Computed values

hafnium titanium niobium nitride (Hf2TiNbN4) [Pmmm, #47], +1% biaxial strain in the (100) plane / DFT-PBEsol / mean density of states in a window of roughly ±0.2 eV centred on E_F 0.391 states/eV per atom / strain energy per atom 3.502 meV per atom / avg. in-plane stress (+ = tension) 5.448 GPa
potassium lanthanum ruthenium oxide (KLaRu2O6) [P4/mmm, #123], +1.2% shear strain between [110] and [001] / AM05 / mean density of states in a window of roughly ±0.2 eV centred on E_F 0.702 states/eV per atom
Ti2CdSi [Pmmm], +5.4% shear strain between [010] and [100] / PBE+SOC / mean density of states in a window of roughly ±0.2 eV centred on E_F 0.907 states/eV per atom / avg. Fermi velocity v_F 2.378 10⁵ m/s
B2 IrAl [Pm-3m] / RPBE (remark: doubtful) / mean density of states in a window of roughly ±0.2 eV centred on E_F 0.261 states/eV per atom / avg. Fermi velocity v_F 3.758 10⁵ m/s
MnPdCo2 intermetallic [P4mm, #99], +1.5% uniaxial strain along [001] / DFT-PBE / mean density of states in a window of roughly ±0.2 eV centred on E_F 1.206 states/eV per atom / spin polarization ratio near the Fermi energy -25.37 % / maximum atom-resolved spin moment 3.409 μ_B / strain energy per atom 0.616 meV per atom / applied uniaxial stress (σ > 0 for tension) 0.942 GPa
PdHg intermetallic [P213, #198] / DFT-PBEsol / mean density of states in a window of roughly ±0.2 eV centred on E_F 0.436 states/eV per atom
lithium lanthanum zinc germanide (LiLaZn4Ge4) [P4mm, #99], +3% uniaxial strain along [110], other dimensions held / DFT-PBEsol / mean density of states in a window of roughly ±0.2 eV centred on E_F 0.204 states/eV per atom / strain energy per atom 4.256 meV per atom / applied uniaxial stress (σ > 0 for tension) 2.883 GPa
C3Si2Sn3 [P3m1, #156] / DFT-r2SCAN / mean density of states in a window of roughly ±0.2 eV centred on E_F 0.232 states/eV per atom
Ti3Ag [Pm-3m], +2% biaxial strain in the (001) plane, other dimensions held / DFT-PBEsol / mean density of states in a window of roughly ±0.2 eV centred on E_F 1.922 states/eV per atom / avg. Fermi velocity v_F 1.530 10⁵ m/s / spin polarization ratio near the Fermi energy -7.97 %
palladium platinum cobalt oxide (PdPtCo2O4) [C2/m, #12], +1% biaxial strain in the (010) plane / DFT (LDA) / mean density of states in a window of roughly ±0.2 eV centred on E_F 0.183 states/eV per atom / avg. in-plane stress (+ = tension) 5.524 GPa
ordered CoNiSi0.5Ge0.5 [P-6m2, #187] / DFT-PBE / mean density of states in a window of roughly ±0.2 eV centred on E_F 0.700 states/eV per atom / spin polarization ratio near the Fermi energy -18.01 % / maximum atom-resolved spin moment 0.359 μ_B
ordered Ta0.5Nb0.5SF2 [P4/mmm, #123], -1% uniaxial strain along [100] / DFT-PBE / mean density of states in a window of roughly ±0.2 eV centred on E_F 0.428 states/eV per atom
NiCoIn intermetallic [P63/mmc, #194] / DFT-PBEsol / mean density of states in a window of roughly ±0.2 eV centred on E_F 1.291 states/eV per atom / spin polarization ratio near the Fermi energy -47.41 % / maximum atom-resolved spin moment 0.740 μ_B
InBe4Au3 intermetallic [R3, #146] / SCAN / mean density of states in a window of roughly ±0.2 eV centred on E_F 0.214 states/eV per atom
lithium vanadium telluride (LiVTe2) [R-3m, #166] / PW91 / mean density of states in a window of roughly ±0.2 eV centred on E_F 0.948 states/eV per atom / avg. Fermi velocity v_F 1.157 10⁵ m/s / spin polarization ratio near the Fermi energy 94.73 % / maximum atom-resolved spin moment 1.972 μ_B
zirconium(III) nitride (ZrN) [P63/mmc, #194], +0.5% uniaxial strain along [0001] / DFT-PBEsol / mean density of states in a window of roughly ±0.2 eV centred on E_F 0.271 states/eV per atom
PtFe3 intermetallic [P2/m, #10] / DFT-PBE / mean density of states in a window of roughly ±0.2 eV centred on E_F 0.743 states/eV per atom / avg. Fermi velocity v_F 3.555 10⁵ m/s / spin polarization ratio near the Fermi energy -55.95 % / maximum atom-resolved spin moment 2.762 μ_B [observed: PtFe3 (ordered fcc, Pm-3m): ordered moment 2.7 μB (for Fe)]
W3Mn intermetallic [Pm-3n, #223], on the lattice of W3Re / revPBE / mean density of states in a window of roughly ±0.2 eV centred on E_F 1.006 states/eV per atom / spin polarization ratio near the Fermi energy 52.14 % / maximum atom-resolved spin moment 1.714 μ_B
B20 nickel monosilicide [P213, #198] / DFT-r2SCAN (remark: doubtful: the average over energy may be far from the value at the Fermi level itself, and can even change the other way) / mean density of states in a window of roughly ±0.2 eV centred on E_F 0.321 states/eV per atom
strontium manganese arsenide (SrMn2As2) [P-3m1, #164] / WC (remark: not the ground state) / mean density of states in a window of roughly ±0.2 eV centred on E_F 0.731 states/eV per atom / spin polarization ratio near the Fermi energy 0.49 % / maximum atom-resolved spin moment 2.291 μ_B [observed: SrMn2As2 (trigonal CaAl2Si2-type, P-3m1): ordered moment 3.6 μB (for Mn, neutron diffraction)]
Fe3Co intermetallic [Cmmm, #65], +0.75% uniaxial strain along [001] / DFT (LDA) / mean density of states in a window of roughly ±0.2 eV centred on E_F 1.331 states/eV per atom / avg. Fermi velocity v_F 2.745 10⁵ m/s / spin polarization ratio near the Fermi energy -6.58 % / maximum atom-resolved spin moment 2.137 μ_B / strain energy per atom 0.372 meV per atom / applied uniaxial stress (σ > 0 for tension) 1.996 GPa
Lu [P63/mmc] / DFT-PBEsol / mean density of states in a window of roughly ±0.2 eV centred on E_F 1.633 states/eV per atom / avg. Fermi velocity v_F 3.161 10⁵ m/s / directionally averaged bare plasma frequency 4.408 eV / free-carrier plasma energy in the ab plane 3.734 eV / c-axis Drude plasma frequency 5.515 eV / ρ × λ (directional average) 9.336 10⁻¹⁶ Ω m²
TaWMo intermetallic [Fmm2, #42], +3% biaxial strain in the (001) plane / DFT (LDA) / mean density of states in a window of roughly ±0.2 eV centred on E_F 0.478 states/eV per atom / avg. Fermi velocity v_F 7.851 10⁵ m/s / strain energy per atom 36.31 meV per atom / avg. in-plane stress (+ = tension) 11.50 GPa
MoNbSeTe3 [P3m1, #156], on the lattice of MoVSeTe3 / DFT (LDA) / mean density of states in a window of roughly ±0.2 eV centred on E_F 0.643 states/eV per atom